Calculated properties

crystal & symmetry & system & functional & remark & result & measured \\
\hline
LiLa3HfTiO9 & P21/c & - & DFT (r2SCAN) & - & theoretical density 6.83 g cm⁻³; E_compound − E_competing phases 5 meV/atom; E_coh 6.91 eV per atom & - \\
NbO(SeO₃)F & P2₁2₁2₁, orthorhombic & - & r2SCAN+rVV10 & - & theoretical density 4.29 g cm⁻³; E_compound − E_competing phases -4 meV/atom; E_coh 5.21 eV per atom & - \\
ScGe₂ & Cmcm, orthorhombic & no spin & DFT (r2SCAN) & - & theoretical density 5.72 g cm⁻³; E_coh 4.50 eV per atom; N(E_F) 0.37 per eV per atom & - \\
MgFe₃Cu₂Al₄ & P4/mmm, tetragonal & - & r2SCAN+rVV10 & - & shear elastic modulus 78 GPa; elastic modulus (E) 189 GPa & - \\
Ag₂TaNbTe₅ & P-1, triclinic & - & r2SCAN+rVV10 & - & formation enthalpy -0.30 eV per atom & - \\
BaAgAs & P6₃/mmc, hexagonal & - & AFQMC on the volume (with the RPA's size correction) & - & AFQMC bulk modulus 54 GPa; AFQMC equilibrium volume 27.22 Å^3/atom; AFQMC volume correction -0.3 % & volume = 27.32 Å³/atom (diffraction) \\
AlCr₇O₁₂ & R-3, rhombohedral & - & r2SCAN+U & - & cell volume per atom 9.6 Å^3/atom & - \\
fluorite-type PtGa₂(110) slab & Fm-3m, cubic & - & RPBE & on (110), next to Pt & activation barrier E_a for dissociating gaseous CH₄ on the surface, calculated with the RPBE functional 1.83 eV; CH₄ dissociation TS energy (RPBE) 1.83 eV & - \\